Q: What does HSE give for MgLa2 (Cmcm)?
A: The calculated Eg is 0.00 eV.

Task: estimate the HSE12 result for a (1 0 1)-oriented Sc2BiO2 surface (I4/mmm) (10.5 Å thick film).
Answer: calculated Eg 0.00 eV

Task: estimate the PBEsol+DMFT result for a (1 0 0)-oriented BaSrRhO3 surface (C2/m) (13.0 Å thick film).
Answer: calculated Eg 0.00 eV

Task: estimate the r²SCAN+SOC result for SrPd2P4 (I4/mmm).
Answer: calculated Eg 0.00 eV

Q: What does LDA give for a nanosheet of TiSnPtS6 (R3) (number of layers: 1)?
A: The calculated Eg is 0.75 eV.

Q: What does GGA-PBEsol give for low quartz (silicon(IV) oxide)?
A: The calculated Eg is 5.70 eV.
Experimentally, SiO2 (P3221) has an optical gap of 8.5 eV (the onset of absorption, not the exciton's peak, at 80 K, by optical absorption, on a single crystal).

Q: What does HISS give for the (0 0 1) face of elemental silicon (Si) (P21/m) (15.7 Å thick hydrogen-passivated film)?
A: The calculated Eg is 1.17 eV.
Experiment gives bulk Si (phase not stated) a band gap of 1.12 eV (298 K, indirect, bulk).

Q: What does LDA give for a (1 1 0)-oriented ScTiO surface (P4/nmm) (4.4 Å thick film)?
A: The calculated Eg is 0.00 eV.